Task: estimate the GGA-PBE result for the (311) surface plane of fcc copper (slab thickness = 12.8 Å).
Answer: work function 4.2 eV
When it is measured, the work function is 4.42 eV ((311) face).